| compound | symmetry | system | experiment | theory | result |
|---|---|---|---|---|---|
| MoAl₅ | R3̄c | W_Mo defect, 12.5% W-doped | - | DFT-PBE | a-axis lattice constant 4.951 Å; c 26.29 Å; average distance from the dopant site to its 12 nearest neighbors 2.793 Å; relative change in volume per atom -0.009 % |
| MgHgF₄ | Cmmm | -0.8% biaxial strain in the (100) plane, {110} in the parent tetragonal cell | - | DFT-PBE | a-axis lattice constant 7.213 Å; unit cell dimension b 7.229 Å; c 3.274 Å |
| BiSb₅Se₃Te₆ | P1 | Zn_Sb defect (site 5 of 5), 1 in every 10 substituted | - | r²SCAN+rVV10 | a-axis lattice constant 4.200 Å; unit cell dimension b 11.06 Å; c 11.19 Å; average distance from the dopant site to its 6 nearest neighbors 2.935 Å; relative change in volume per atom -1.672 % |
| Ge₇Si | P3m1 | In_Si defect, 1 in every 4 substituted | - | DFT-r2SCAN | a-axis lattice constant 4.002 Å; c 13.17 Å; average distance from the dopant site to its 4 nearest neighbors 2.564 Å; relative change in volume per atom 1.879 % |
| BaZnAsF | P4/nmm | - | a = 4.238, c = 9.528 Å (tetragonal ZrCuSiAs-type, 300 K, powder XRD) | DFT-r2SCAN | a-axis lattice constant 4.232 Å; c 9.560 Å |
| Ge3SiO8 | C2/m | - | - | DFT-PBEsol | a-axis lattice constant 8.716 Å; unit cell dimension b 5.676 Å; c 4.373 Å; crystal density 5.740 g/cm^3; avg. NN distance rNN 1.827 Å; angle between the a and c axes of the conventional cell 90.20 deg |
| HfTaS₂Te₂ | P2/m | - | - | r²SCAN+D3(BJ) | a-axis lattice constant 6.277 Å; unit cell dimension b 3.615 Å; c 6.559 Å; crystal density 7.622 g/cm^3; avg. NN distance rNN 2.594 Å; angle between the a and c axes of the conventional cell 96.53 deg |
| InGaSSe | R3m | - | - | PBE+D3(BJ) | a-axis lattice constant 3.819 Å; c 23.94 Å; crystal density 4.870 g/cm^3; avg. NN distance rNN 2.507 Å; average spacing between adjacent layers 7.979 Å |
| WReO₆ | P4/mmm | - | - | DFT-PBE | a-axis lattice constant 5.395 Å; c 3.813 Å; crystal density 6.973 g/cm^3; avg. NN distance rNN 1.898 Å; avg. distance from Re to its 6 NNs 1.897 Å |
| AlB₂ | - | (112̄0)-cut slab, slab thickness of about 8 Å | - | DFT-PBEsol | a-axis lattice constant 3.259 Å; unit cell dimension b 5.199 Å; avg. NN distance rNN 1.910 Å; thickness between the outermost atoms 6.430 Å |
| GeSiO₄ | C2 | - | - | DFT-PBEsol | a-axis lattice constant 8.913 Å; unit cell dimension b 5.043 Å; c 8.423 Å; crystal density 2.890 g/cm^3; avg. NN distance rNN 1.674 Å; angle between the a and c axes of the conventional cell 90.95 deg |
| Ti₂PtNiSi₂ | Pmc2₁ | - | - | DFT-PBE | a-axis lattice constant 3.730 Å; unit cell dimension b 7.229 Å; c 6.277 Å; crystal density 7.962 g/cm^3; avg. NN distance rNN 2.434 Å; smallest interatomic separation 2.312 Å |